First-principles data

| crystal | space group | system | method | result | lab value |
|---|---|---|---|---|---|
| Na2HgF6 | Fm-3m, No. 225 | - | r²SCAN | crystallographic density Dx 4.722 g/cm³; mean nearest-neighbour (NN) spacing 2.240 angstrom; lattice constant a 7.975 angstrom; average Na-site bond length (12 nearest neighbors) 2.821 angstrom | - |
| ordered AlZrSe1.5S1.5 | Pm, No. 6 | - | r²SCAN | crystallographic density Dx 4.436 g/cm³; mean nearest-neighbour (NN) spacing 2.517 angstrom; lattice constant a 6.363 angstrom; unit-cell parameter b 6.058 angstrom; unit-cell edge length c 6.378 angstrom; lattice angle β of the conventional cell 119.9 degrees | - |
| YRh2InGe | P4/nmm, No. 129 | - | r²SCAN | crystallographic density Dx 8.489 g/cm³; mean nearest-neighbour (NN) spacing 2.627 angstrom; lattice constant a 4.129 angstrom; unit-cell edge length c 11.06 angstrom; average In-site bond length (4 nearest neighbors) 2.739 angstrom | - |
| TiPt2Al | P4/mmm, No. 123 | - | r²SCAN | crystallographic density Dx 13.07 g/cm³; mean nearest-neighbour (NN) spacing 2.664 angstrom; lattice constant a 2.864 angstrom; unit-cell edge length c 7.201 angstrom; average Pt-site bond length (13 nearest neighbors) 2.805 angstrom | - |
| MnAc2O4 | I4/mmm | - | GGA-PBEsol | crystallographic density Dx 9.496 g/cm³; mean nearest-neighbour (NN) spacing 2.219 angstrom; lattice constant a 3.843 angstrom; unit-cell edge length c 13.57 angstrom; average Mn-site bond length (4 nearest neighbors) 1.921 angstrom | - |
| Y4V3GaO12 | P-1, No. 2 | - | r²SCAN | crystallographic density Dx 5.734 g/cm³; mean nearest-neighbour (NN) spacing 2.035 angstrom; lattice constant a 5.265 angstrom; unit-cell parameter b 5.603 angstrom; unit-cell edge length c 7.562 angstrom; average V-site bond length (6 nearest neighbors) 2.011 angstrom | - |
| HfMn2Ni9 | I4/mmm, No. 139 | I4/mmm chemical order, 67% hetero-pairs | r²SCAN | crystallographic density Dx 9.671 g/cm³; mean nearest-neighbour (NN) spacing 2.521 angstrom; lattice constant a 5.099 angstrom; unit-cell edge length c 21.57 angstrom | - |
| InSnP | I4mm | - | GGA-PBEsol | crystallographic density Dx 6.600 g/cm³; mean nearest-neighbour (NN) spacing 2.894 angstrom; lattice constant a 3.463 angstrom; unit-cell edge length c 11.10 angstrom; average P-site bond length (12 nearest neighbors) 3.104 angstrom | - |
| ReWS4 | R3m, No. 160 | - | rev-vdW-DF2 | crystallographic density Dx 7.739 g/cm³; mean nearest-neighbour (NN) spacing 2.411 angstrom; lattice constant a 3.176 angstrom; unit-cell edge length c 36.72 angstrom; average W-site bond length (6 nearest neighbors) 2.419 angstrom | - |
| CsPCl6 | F-43m, No. 216 | - | HSE | crystallographic density Dx 2.198 g/cm³; mean nearest-neighbour (NN) spacing 2.344 angstrom; lattice constant a 10.44 angstrom; average P-site bond length (6 nearest neighbors) 2.148 angstrom | - |
| La2NiGaO6 | C2/m | spins alternating (010) planes | r²SCAN | crystallographic density Dx 7.154 g/cm³; mean nearest-neighbour (NN) spacing 2.003 angstrom | - |
| NaInS2 | I-42d, No. 122 | - | r²SCAN | crystallographic density Dx 3.175 g/cm³; mean nearest-neighbour (NN) spacing 2.545 angstrom; lattice constant a 6.477 angstrom; unit-cell edge length c 10.07 angstrom; average Na-site bond length (4 nearest neighbors) 2.770 angstrom | - |
| Ba2SO | C2/m, No. 12 | P2/m chemical order, 25% hetero-pairs | HSE | crystallographic density Dx 5.201 g/cm³; mean nearest-neighbour (NN) spacing 2.895 angstrom | - |
| Cs2BiSbO4 | C2, No. 5 | - | r²SCAN | crystallographic density Dx 5.646 g/cm³; mean nearest-neighbour (NN) spacing 2.266 angstrom; lattice constant a 8.232 angstrom; unit-cell parameter b 9.677 angstrom; unit-cell edge length c 5.780 angstrom; lattice angle β of the conventional cell 122.4 degrees | - |
| Cl | Cmce | - | r²SCAN+D3(BJ) | crystallographic density Dx 2.264 g/cm³; unit-cell edge length c 8.160 angstrom | density 2.03 g/cm³ (solid, solid state), a = 6.223, b = 4.456, c = 8.178 Å (100 K, diffraction, on the paper's own axes) |
| GaB4Sb3P2 | R3m | - | r²SCAN | crystallographic density Dx 5.004 g/cm³; mean nearest-neighbour (NN) spacing 2.172 angstrom; lattice constant a 3.384 angstrom; unit-cell edge length c 54.23 angstrom | - |